Simulation summary

formula	symmetry	system	functional	average volume per atom [A^3/atom]	expt.
Al2 As6 In5 P1	No. 44	-	PBEsol	26.2	-
rhombohedral Al4C3	-	uniaxial strain ε = +3% along [0001]	PBEsol	11.8	unstrained Al4C3 (R-3m): volume = 11.42 Å³/atom (diffraction)
ordered Zr0.5Ti0.5O2	No. 5	-	rigid-ion Morse (force field)	26.2	-
Co2 Ge1 Ni2 Pb1	No. 156	at a pressure of 5 GPa	PBEsol	12.6	-
Re1 S8 Ta1 W2	No. 10	-	rev-vdW-DF2	18.0	-
Sb3Se2	P-421m	-	PET-MAD-S 1.6 (machine-learned potential)	29.4	-
Hf1 O6 Pb2 Sn1	No. 123	at a pressure of 5 GPa	SevenNet-l3i5 (machine-learned potential)	13.8	-
Mg2Cd2HgS5	R3m	-	PET-MAD-S 1.6 (machine-learned potential)	24.4	-
cubic CdTe	-	+1.2% biaxial strain parallel to (001)	PBE	36.5	unstrained CdTe (F-43m): volume = 34.01 Å³/atom (diffraction)
ordered Zr0.5Hf0.5Si	No. 11	-	PET-OMat-S (machine-learned potential)	17.4	-
Mo1 N2 V1	No. 166	-	PBEsol	9.2	-
Al3 As5 Ga3 Sb1	No. 156	-2% biaxial strain parallel to (0001)	GFN1-xTB (tight binding)	23.0	-
K2 Se3	No. 36	-3% biaxial strain parallel to (010)	PBE	30.5	unstrained K2 Se3 (Cmc21): volume = 30.89 Å³/atom (diffraction)
Ti4CN3	Pmmm	at 9 GPa	r2SCAN	9.4	-
ordered Zr0.25Hf0.75Si2	No. 38	-	SevenNet-l3i5 (machine-learned potential)	16.5	-
Fe2 O6 Sr1 Zr1	No. 123	at a pressure of 12 GPa	rigid-ion Morse (force field)	10.5	-